HSE06 run on NpNi2Ge2 (P4/mmm), +1.5% uniaxial strain along [001] finished: computed band gap = 0.00 eV
PBEsol run on Ba₂CaAs₂ (Cmc2₁, No. 36) finished: electron effective mass = 0.37 electron masses
SCAN run on Sc2SiSe (R-3m) (remark: doubtful: it includes the strain energy of another functional's geometry) finished: formation energy = -1.32 eV per atom
SG4 run on Pt₂ZrS₃Te₃ (P3m1, No. 156), at the lattice parameters of Hf₂ZrS₃Te₃ finished: density of states within about 0.2 eV of the Fermi level = 0.400 states/eV per atom
r²SCAN run on MoPt2 (Immm), -1% biaxial strain in the (010) plane finished: volume = 15.0 Å³ per atom; vs experimental value: unstrained MoPt2 (Immm): volume 14.77 Å³/atom (diffraction)
PET-OMat-S (machine-learned potential) run on GeBiSbSe₄ (Pm, No. 6), ordered, space group Pm, 56% unlike pairs (remark: doubtful: it includes the strain energy of another functional's geometry) finished: energy relative to the Pm order with 67% unlike pairs = -1.609 meV/atom
MVS run on chalcopyrite CdGeP₂ finished: computed band gap = 1.89 eV; vs experimental value: band gap 1.72 eV
SOGGA11 run on Ruddlesden-Popper Sr₂TiO₄ (I4/mmm, No. 139), applied [110]–[001] shear of +3% (remark: doubtful) finished: hole mass (harmonic mean over directions) = 1.820 m_e
HSE06 run on Cs₂PuCl₆ (P-3m1, No. 164) (remark: doubtful) finished: electron effective mass = 3.91 electron masses
DD-RSH-CAM run on UBi2O6 (P-3m1) finished: computed band gap = 3.57 eV
WC run on Ga2GeO5 (Cmcm) (remark: doubtful: it includes the strain energy of another functional's geometry) finished: formation energy = -1.76 eV per atom
r²SCAN run on tetragonal InTe (I4/mcm), -2.4% biaxial strain in the (100) plane, other dimensions held finished: energy relative to the unstrained cell = 7.759 meV/atom, mean in-plane stress, positive in tension = -1.676 GPa
LDA run on C₈H₁₂O₄ (P-1, No. 2), under 8 GPa pressure finished: hole mass (harmonic mean over directions) = 1.926 m_e
MACE-MPA-0 (machine-learned potential) run on ZrNbVN₃ (Imm2, No. 44), -1.6% (001) biaxial strain finished: volume = 10.6 Å³ per atom
AM05 run on AgSO₄ (I-4, No. 82) (remark: without LO-TO splitting) finished: highest zone-center phonon = 982 cm⁻¹; vs experimental value: AgSO4 (beta, monoclinic CuSO4-related, P21/c): highest zone-centre phonon 1184 cm⁻¹ (powder, Raman spectroscopy)
PBEsol run on GdCuAl4Ge2 (R-3m) finished: density of states within about 0.2 eV of the Fermi level = 0.245 states/eV per atom, spin polarisation near the Fermi level = -25.67 %, largest spin moment on one atom = 6.959 μB
r²SCAN run on CoAg2Cu2 (I4/mmm), +1% biaxial strain in the (001) plane finished: volume = 13.9 Å³ per atom
AM05 run on CaGa₂Se₂Te₂ (Cccm, No. 66), +3.6% (001) biaxial strain finished: electron effective mass = 0.37 electron masses
PET-OMat-S+D3(BJ) (machine-learned potential) run on ordered K₀.₂₅Rb₀.₇₅LiTe (Fmm2, No. 42) finished: volume = 30.2 Å³ per atom
r²SCAN+D3(BJ) run on C22H4F8O2 (P-1), at 6 GPa (remark: without LO-TO splitting) finished: highest zone-center phonon = 3334 cm⁻¹
HISS run on FeSi-type RuSi, +0.75% (111) biaxial strain finished: computed smallest direct gap = 1.091 eV; vs experimental value: unstrained RuSi (P213): band gap 0.26 eV (electrical transport)
OFR2 run on Ru₂CuAl₆ (C2/c, No. 15), uniaxial [010] strain of -1% finished: density of states within about 0.4 eV of the Fermi level = 0.473 states/eV per atom
r²SCAN+D3(BJ) run on MgZrO₃ (P4mm, No. 99) finished: density = 3.894 g/cm³, mean distance to the nearest neighbour = 2.009 Å, lattice constant a = 3.926 Å, lattice constant c = 4.523 Å, mean distance from the Zr site to its 5 nearest neighbours = 2.030 Å
r²SCAN run on NbIrCuAl (P-43m) finished: volume = 14.9 Å³ per atom
PBEsol run on K₃BiAs₆Se₁₂ (P-3, No. 147), uniaxial [1-100] strain of -1% finished: volume = 27.7 Å³ per atom
evGW0@r²SCAN run on ordered GaTa₀.₂₅Nb₀.₇₅O₄ (C2, No. 5), uniaxial [001] strain of -1.2% finished: computed band gap = 5.24 eV
HSE06 run on CrV₃P₄ (Pm, No. 6) finished: density of states within about 0.2 eV of the Fermi level = 0.359 states/eV per atom
r²SCAN run on VAg5 (P2/m), at 6 GPa finished: longest distance from V to its first shell of neighbours = 2.857 Å, change in volume = -4.926 %
PBEsol run on CoNiCu₄Al₄ (Cm, No. 8), under 1.5 GPa pressure finished: volume = 12.8 Å³ per atom
PBEsol run on AlB2-type CrB₂ (P6/mmm, No. 191) (remark: doubtful) finished: lattice constant c = 2.931 Å; vs experimental value: a = 2.97, c = 3.07 Å (hexagonal)
MS2 run on Nb₆C₅S (P-31m, No. 162) (remark: doubtful: it includes the strain energy of another functional's geometry) finished: formation energy = -0.45 eV per atom
PBEsol+SOC run on Sc₂CrCu₉ (P4/mmm, No. 123), at the lattice parameters of Sc₂CrNi₉ finished: magnetic moment = 0.35 μB per atom